DFT results

SnPbSSe [Pmm2], under +1.5% shear between [010] and [100] by SevenNet-l3i5 (machine-learned potential) (remark: without LO-TO splitting) => highest Γ-point phonon frequency 163 cm-1
Al4PN3 [P-43m], at the lattice parameters of Ga4PN3 by PBE (remark: without LO-TO splitting) => highest Γ-point phonon frequency 544 cm-1
SnSi5 [P3m1] by GFN1-xTB (tight binding) => lowest zone-center optical phonon frequency (negative if imaginary) 51.54 cm-1
WTi [Cmmm], (001) plane strained biaxially by -1% by MACE-MPA-0 (machine-learned potential) (remark: without LO-TO splitting) => highest Γ-point phonon frequency 229 cm-1
BiInO3 [R32] by PBE0@PBE => theoretical bandgap energy 3.52 eV
BiSbS3 [C2/m] by HSE06 => theoretical minimum direct band gap 1.666 eV
anatase titanium dioxide [I4_1/amd], +0.5% strain applied along the [110] axis by PBE => elastic strain energy 0.136 meV atom⁻¹, uniaxial stress σ (positive in tension) 0.805 GPa
rhombohedral germanium telluride, (0001) plane strained biaxially by +3% by r2SCAN+rVV10 (remark: without LO-TO splitting) => highest Γ-point phonon frequency 131 cm-1; vs measured: unstrained GeTe (R3m): highest zone-centre phonon 123 cm⁻¹ (Raman)
Sr2Pt2Cd [Immm], +6.75% shear strain between [100] and [010] by PBE => average DOS within approximately ±0.2 eV of the Fermi level 0.443 states/eV per atom
NiPdGe [P4/nmm] by PBE => mean atomic volume 13.9 Å³/atom
V2MgCdO7 [C2] by r2SCANh => theoretical bandgap energy 3.87 eV
AlGa2As3 [P3m1] by PBEsol+D3(BJ) => CBM effective mass 0.06 mₑ